First-principles data

Ti2Ru3Ga (P-3m1, No. 164), In_Ga defect, site fraction 1/6 | DFT-r2SCAN | substitution energy E_sub: 1.11 eV
V2Pt3Zn(110) (P4/mmm, No. 123), film thickness 7.7 Å | BEEF-vdW | WF: 4.95 eV
CoIrSb2P2 (Pc, No. 7) | DFT-r2SCAN | hole effective mass (harmonic mean over directions): 0.408 m_0 | energy of mixing ΔE_mix (reference states: IrSbP and CoSbP, both in space group P21/c): 20.21 meV/atom
β-diniobium carbide, Lu_Nb defect, site fraction 1/18 | DFT-r2SCAN | average DOS within approximately ±0.4 eV of the Fermi level: 0.516 states/eV per atom
Ta3Pd(100) (Cmmm, No. 65), film thickness 10.3 Å | mTASK | WF: 3.31 eV
dinickel germanide (P6_3/mmc, No. 194), Bi_Ge defect, site fraction 1/12 | TM | average DOS within approximately ±0.4 eV of the Fermi level: 0.591 states/eV per atom
GdAu2Si2 (I4/mmm), (100) surface, 8.5 Å film | DFT-PBEsol | WF: 4.30 eV
Ti5Ni4P4 (P-1, No. 2) | DFT (LDA) | average DOS within approximately ±0.4 eV of the Fermi level: 0.699 states/eV per atom
MgZnRhO4 (Imma), Al substituting for Zn, 1 in 4 | MACE-MPA-0 (machine-learned potential) | substitution energy E_sub: -4.17 eV
Y3Si2 (P4/mbm), Al substituting for Si, 12.5% Al | DFT (LDA) | average DOS within approximately ±0.4 eV of the Fermi level: 0.858 states/eV per atom
LiTaCoGa (F-43m, No. 216) | DFT-HSE06 | theoretical lowest direct band-gap energy E_dir: 1.998 eV
Co2AuTe4 (I41/amd) | HSE12s | average DOS within approximately ±0.4 eV of the Fermi level: 0.253 states/eV per atom
TiTe5 (Cmcm), sheet, 2 layers | r2SCAN+D3(BJ) | WF: 4.45 eV
Cu2MnSiS4(100) (I-42m, No. 121), film thickness 13.2 Å | HISS | electron affinity χ: 6.09 eV
ScMo2Al4 (I4/mmm), (101) surface, 8.2 Å film | SG4 (remark: doubtful: it includes the strain energy of another functional's geometry) | surface energy: 2.04 J/m²
Mg2Pd3Sn(11-20) (P-3m1, No. 164), film thickness 11.3 Å | DFT-r2SCAN | average DOS within approximately ±0.2 eV of the Fermi level: 0.384 states/eV per atom
RhCo3(0001) (P6_3/mmc, No. 194), film thickness 6.1 Å | HSE03 (remark: doubtful: the cells may be in different spin or electronic states, so their differences needn't come from the stated change) | net magnetization: 1.79 μB per atom
SnSi6Ge7 (Cm, No. 8), C_Ge defect (site 7 of 7), site fraction 1/21 | DFT-HSE06 | substitution energy E_sub: 1.58 eV
La4GePTe2 (P2/m, No. 10), Br_P defect, site fraction 1/4 | DFT-HSE06 | average DOS within approximately ±0.4 eV of the Fermi level: 0.309 states/eV per atom
BaMgAu2Al2 (P-3m1, No. 164), K_Ba defect, site fraction 1/9 | DFT-r2SCAN | substitution energy E_sub: 1.30 eV
Ca2ZnN2 (I4/mmm), (100) surface, 3.6 Å film | HSE06@PBE | electron affinity χ: 1.44 eV
Al4PAsSb2 (P3m1, No. 156) | DFT-PBEsol | stiffness matrix element C13: 33.14 GPa | stiffness matrix element C33: 131.8 GPa | stiffness matrix element C44: 25.91 GPa | Hill-averaged Poisson ratio: 0.280 | empirical-model Hv: 4.939 GPa | longitudinal sound velocity v_l (polycrystalline): 5.330 km/s
yttrium fluoroselenide(11-20) (P6_3/mmc, No. 194), film thickness 9.9 Å | rev-vdW-DF2 | ionization potential: 6.71 eV
YScPd (P-62m), (10-10) surface, 6.1 Å film | r2SCAN+SOC | average DOS within approximately ±0.2 eV of the Fermi level: 1.569 states/eV per atom
CuGaSn (R-3m) | DFT-PBEsol | B_0: 80 GPa
Sc3SiN(100) (P4/mbm, No. 127), film thickness 9.1 Å | BEEF-vdW (remark: doubtful: it includes the strain energy of another functional's geometry) | surface energy: 1.40 J/m²
Sc5GaTe4(110) (I4/m, No. 87), film thickness 12.9 Å | r2SCAN+SOC (remark: doubtful: it includes the strain energy of another functional's geometry) | surface energy: 0.55 J/m²
zinc blende indium nitride, Ni_In defect, doped with 3.7% nickel | DFT-HSE06 | theoretical largest E_g near the Fermi energy: 0.591 eV | theoretical occupied-unoccupied gap: 0.591 eV | net spin magnetization integrated over the cell: 3 μ_B | largest local spin magnetic moment μ_spin: 1.918 μ_B [measured: undoped InN (zincblende, F-43m): band gap 0.61 eV (direct)]
Ir3S2Te4 (C2/m) | MS1 | average DOS within approximately ±0.4 eV of the Fermi level: 0.204 states/eV per atom
Sn2TiO4 (P4_2/mbc, No. 135), Ge_Sn defect, site fraction 1/8 | DFT-HSE06 | theoretical largest E_g near the Fermi energy: 1.933 eV | theoretical occupied-unoccupied gap: 1.933 eV [measured: undoped Sn2TiO4 (P42/mbc): band gap 1.5 eV (powder, surface photovoltage spectroscopy)]
tin sesquioxide (R-3, No. 148), sheet, 2-layer | rVV10 | theoretical E_gap: 2.63 eV
HfW3N2 (P4mm), Bi substituting for W (site 3 of 3), 4.17% Bi | DFT-HSE06 | average DOS within approximately ±0.4 eV of the Fermi level: 0.212 states/eV per atom